beta-germanium nitride (0001) surface [P6₃/m], slab thickness = 6.2 Å; HSE06@PBE; computed E_gap: 2.11 eV
In4Al3GaP8 [P3m1]; MACE-MPA-0 (machine-learned potential); elastic constant C44: 32.68 GPa; highest Gamma-point phonon wavenumber of the calculated cell: 389.1 cm-1; energy of mixing ΔE_mix (reference states: InGaP₂ and InAlP₂, both in space group P3m1): 0.533 meV per atom; Poisson's ratio (Hill): 0.300; empirical Vickers hardness estimate: 5.467 GPa; speed of sound (longitudinal, polycrystalline): 5.791 km s⁻¹
sinoite (disilicon dinitride oxide), B at the Si position, on 1 of 12 sublattice sites; PBE; substitutional energy: 2.99 eV
ordered BeBr₀.₅Cl₁.₅ [Cm]; HSE06; computed E_gap: 7.33 eV
AlGa3H12 [R-3m]; AM05; average volume per atom: 12.5 Å^3/atom
ordered Ta₁.₅Nb₁.₅P₂N [C2]; PET-OMAD-S (machine-learned potential); bulk modulus: 221 GPa
ordered Hf₀.₅Zr₀.₅SnO₄ [P-1]; PBEsol; m_e*: 0.40 m_0
osmium disulfide [Pnnm]; r²SCAN; average volume per atom: 15.6 Å^3/atom; vs measured: OsS2 (Pa-3): volume 14.79 Å³/atom (diffraction)
zinc-blende ZnSe (1 1 0) surface, slab thickness = 10.0 Å; BLYP+D3(BJ); ionization energy: 5.50 eV; vs measured: ionisation energy 6.82 eV ((110) face, photothreshold)
CrB-type nickel monoboride (0 0 1) surface, slab thickness = 5.9 Å; PBE (remark: doubtful: it includes the strain energy of another functional's geometry); surface energy: 2.59 J m⁻²
niobium nitride [I4₁md], neutral interstitial H atom, supercell size: 36 atoms, chemical potential limit: N-rich; LDA (remark: doubtful: it includes the strain energy of another functional's geometry); ΔE_f: 0.92 eV
ZrNbP [Pnma]; WC; density of states within about 0.4 eV of the Fermi energy: 0.428 states/eV per atom
FeNiB₂ (1 0 0) surface [Pmn2₁], slab thickness = 7.7 Å; RPBE (remark: doubtful); work function φ: 4.81 eV
Y2S3 [Pbcn]; r²SCAN; E_form: -2.41 eV/atom; vs measured: Y2S3 (P21/m): formation enthalpy -2.446 eV/atom (298 K)
ordered W₀.₅Mo₀.₅S₁.₇₅Te₀.₂₅ [Cm]; rVV10; lattice parameter a: 26.31 Å; lattice constant b: 3.258 Å; unit-cell edge length c: 5.623 Å
CuAu-ordered In₀.₅Ga₀.₅Sb, Cd at the Ga position, 12.5% Cd doping; PBE; lattice parameter a: 4.560 Å; unit-cell edge length c: 6.448 Å; average distance from the impurity site to the 4 nearest atoms: 2.833 Å; relative variation of the volume per atom: 0.908 %